[HSE] B6N3As2P (10-10) surface (space group #157), slab thickness = 13.4 Å: VBM depth below vacuum = 4.54 eV
[HSE] rock-salt KCl (space group Fm-3m), (001) surface, 15.6 Å film: VBM depth below vacuum = 7.21 eV; vs observed: KCl (Fm-3m): ionisation energy = 8.72 eV (photoelectric threshold)
[DFT-LDA] ordered Ga0.5Al0.5N (11-20) surface (space group #156), slab thickness = 4.7 Å: VBM depth below vacuum = 5.74 eV
[PBE+D3(BJ)] ordered GaP0.5Sb0.5 (100) surface (space group #31), slab thickness = 4.1 Å: VBM depth below vacuum = 5.37 eV
[PBE+D3] 12R-lead(II) iodide (space group #166), two-dimensional crystal, number of layers: 3: VBM depth below vacuum = 6.15 eV
[r²SCAN] GeBiSbTe4 (space group #160), two-dimensional crystal, number of layers: 2 (remark: doubtful): VBM depth below vacuum = 5.28 eV
[optB86b-vdW] 2H-tungsten ditelluride, two-dimensional crystal, number of layers: 3: VBM depth below vacuum = 4.80 eV
[HSE06@PBE] AlB3N2P2 (010) surface (space group #8), slab thickness = 4.6 Å: VBM depth below vacuum = 5.85 eV
[SCAN] InGa2As3 (010) surface (space group #44), slab thickness = 6.2 Å: VBM depth below vacuum = 5.17 eV
[r2SCAN+rVV10] CdI2-type GeI2 (space group P-3m1), sheet, 3 layers: VBM depth below vacuum = 5.96 eV
[GGA-PBEsol] gamma-yttrium pyrosilicate (010) surface, slab thickness = 16.2 Å: VBM depth below vacuum = 6.58 eV
[HSE06@PBE] Si2GeN4 (010) surface (space group #11), slab thickness = 7.5 Å: VBM depth below vacuum = 6.70 eV
[DFT-LDA] Bi3Sb3Se3Te2S4, sheet: VBM depth below vacuum = 5.83 eV
[GGA-PBE] GeSi5 (100) surface (space group #44), 3.9 Å slab, dangling bonds saturated with H: VBM depth below vacuum = 4.97 eV
[GGA-PBE] pyrite-type SnO2 (space group Pa-3), (001) surface, 7.8 Å film: VBM depth below vacuum = 7.22 eV; vs observed: SnO2 (rutile, P42/mnm): ionisation energy = 8.5 eV
[DFT-LDA] Janus SnSSe (space group #156), two-dimensional crystal, number of layers: 3 (remark: doubtful): VBM depth below vacuum = 5.95 eV
[DFT-LDA] ordered W0.5Mo0.5Se2 (space group #12), two-dimensional crystal, number of layers: 2: VBM depth below vacuum = 5.43 eV
[GGA-PBEsol] ferroelectric lithium niobate (11-20) surface (space group #161), slab thickness = 5.1 Å: VBM depth below vacuum = 6.36 eV
[HSE06@PBE] ordered Hf0.5Zr0.5Se2 (space group #13), two-dimensional crystal, layer count 1: VBM depth below vacuum = 6.02 eV
[DFT-LDA] YScN2 (110) surface (space group #123), slab thickness = 4.7 Å: VBM depth below vacuum = 3.20 eV
[PBE+D3(BJ)] arsenic selenide, neutral antisite As on the Se sublattice (site 1 of 2) in a sheet, supercell of 30 atoms: VBM depth below vacuum = 5.02 eV
[HSE06@PBE] magnesium oxide (001) surface (space group #225), slab thickness = 6.2 Å: VBM depth below vacuum = 6.48 eV; vs observed: MgO (Fm-3m): ionisation energy = 6.7 eV (MIES)
[GGA-PBEsol] diamond-cubic germanium (111) surface (space group #227), 19.7 Å slab, dangling bonds saturated with H: VBM depth below vacuum = 4.29 eV
[PBE0@PBE] α-cristobalite silica (100) surface, slab thickness = 7.6 Å: VBM depth below vacuum = 9.61 eV; vs observed: SiO2 (amorphous): ionisation energy = 9.4 eV
[DFT-LDA] zinc fluoride, (001) slab, thickness ≈ 8 Å, Hg substituted for the outermost Zn: VBM depth below vacuum = 7.15 eV
[HSEsol] ordered CrOBr0.75Cl0.25, two-dimensional crystal (remark: doubtful): VBM depth below vacuum = 6.97 eV
[LAK] HfSnO4 (010) surface (space group #65), slab thickness = 13.6 Å: VBM depth below vacuum = 7.72 eV
[GGA-PBE] wurtzite AlP (space group P63mc), (10-10) surface, 10.1 Å film: VBM depth below vacuum = 5.70 eV
[vdW-DF-cx] ZnSiN2 (space group R3m), (11-20) surface, 4.6 Å film: VBM depth below vacuum = 5.48 eV
[GGA-PBEsol] InAl2As3 (space group I-4m2), (100) surface, 8.2 Å film: VBM depth below vacuum = 5.17 eV
[GGA-PBE] zinc-blende gallium arsenide (110) surface, slab thickness = 8.1 Å: VBM depth below vacuum = 4.95 eV; vs observed: ionisation energy = 5.56 eV ((110) face)
[r2SCAN+D3(BJ)] gallium(II) sulfide (space group #166), two-dimensional crystal, number of layers: 2: VBM depth below vacuum = 6.18 eV; vs observed: GaS (P63/mmc): ionisation energy = 6.5 eV (ultraviolet photoemission in ultrahigh vacuum)